{"compound": "potassium silver bromide (KAgBr2)", "space_group": "Pmmn, orthorhombic", "system": "SL with (m, n) = (2, 2)", "method": "PBEsol", "mean distance from Ag to its 6 nearest neighbours [Å]": 2.922}
{"compound": "Ti4CdAu", "space_group": "Pmmn", "system": "2 + 2 superlattice", "method": "r²SCAN", "density [g/cm³]": 7.911, "mean distance to the nearest neighbour [Å]": 2.836, "lattice constant a [Å]": 3.033, "lattice constant b [Å]": 11.49, "lattice constant c [Å]": 6.034, "mean distance from Au to its 12 nearest neighbours [Å]": 2.931}
{"compound": "Ni-Pd-Sn compound Ni3Pd3Sn2", "space_group": "Pmm2, orthorhombic", "system": "SL with (m, n) = (1, 1)", "method": "r²SCAN", "volume [Å³ per atom]": 14.5}
{"compound": "calcium platinum silicide (CaPtSi)", "space_group": "P4/nmm, tetragonal", "method": "HSE06", "density of states within about 0.4 eV of the Fermi level [states/eV per atom]": 0.426}
{"compound": "Ti-Cr-Mo-Co compound Ti4CrMoCo2", "space_group": "P4/mmm, tetragonal", "system": "SL with (m, n) = (1, 1)", "method": "r²SCAN", "density of states within about 0.4 eV of the Fermi level [states/eV per atom]": 0.733, "spin polarisation near the Fermi level [%]": -21.49, "largest spin moment on one atom [μB]": 2.082}
{"compound": "Rh-Sn compound Rh5Sn", "space_group": "Cmmm, orthorhombic", "method": "r²SCAN", "density of states within about 0.4 eV of the Fermi level [states/eV per atom]": 1.136}
{"compound": "GeLa2PTe2Y2", "space_group": "Cmm2, orthorhombic", "system": "SL with (m, n) = (2, 2)", "method": "PET-MAD-S 1.6 (machine-learned potential)", "formation energy [eV per atom]": -1.54}
{"compound": "As2CCsK", "space_group": "C2/m, monoclinic", "system": "SL with (m, n) = (4, 4)", "method": "PBEsol", "remark": "doubtful", "hole mass (harmonic mean over directions) [m_e]": 1.069}
{"compound": "Cu2GeSSe2", "space_group": "Cmc21, orthorhombic", "method": "N12", "formation energy [eV per atom]": -0.23}
{"compound": "zinc-blende ZnSe", "space_group": "F-43m", "method": "LDA", "hole mass (harmonic mean over directions) [m_e]": 0.186, "experiment": "hole mass = 0.6 m_e (zincblende, 300 K)"}
{"compound": "CuInSSe", "space_group": "I212121, orthorhombic", "system": "SL with (m, n) = (1, 1)", "method": "AM05", "formation energy [eV per atom]": -0.41}
{"compound": "Ti-Ni-Pt compound TiNi2Pt2", "space_group": "P2/m, monoclinic", "system": "SL with (m, n) = (1, 1)", "method": "EAM (force field)", "bulk modulus [GPa]": 190}
{"compound": "niobium(IV) carbide (NbC)", "space_group": "P-6m2, hexagonal", "method": "PET-OMat-S (machine-learned potential)", "volume [Å³ per atom]": 11.8, "experiment": "NbC (Fm-3m): volume = 11.16 Å³/atom (diffraction)"}
{"compound": "Nb-Ni-Pt compound Nb2NiPt", "space_group": "P2/m, monoclinic", "system": "SL with (m, n) = (2, 2)", "method": "PBEsol", "formation energy [eV per atom]": -0.40}
{"compound": "magnesium cadmium telluride (MgCdTe2)", "space_group": "P-3m1, trigonal", "system": "SL with (m, n) = (1, 1)", "method": "LDA", "volume [Å³ per atom]": 25.8}
{"compound": "AsPS2U2", "space_group": "P4/nmm, tetragonal", "system": "SL with (m, n) = (2, 2)", "method": "PBEsol+SOC", "remark": "doubtful", "density of states within about 0.4 eV of the Fermi level [states/eV per atom]": 1.385, "largest spin moment on one atom [μB]": 1.433, "largest orbital moment on one atom, in size [μB]": 1.763}